Calculated properties

We ran PBEsol on Na2TeO3 (space group Pma2) (+1.5% uniaxial strain along [100]) and found that its average volume per atom is 15.9 Å³ per atom. In the lab, unstrained Na2TeO3 (P21/c) shows a volume of 14.67 Å³/atom (diffraction).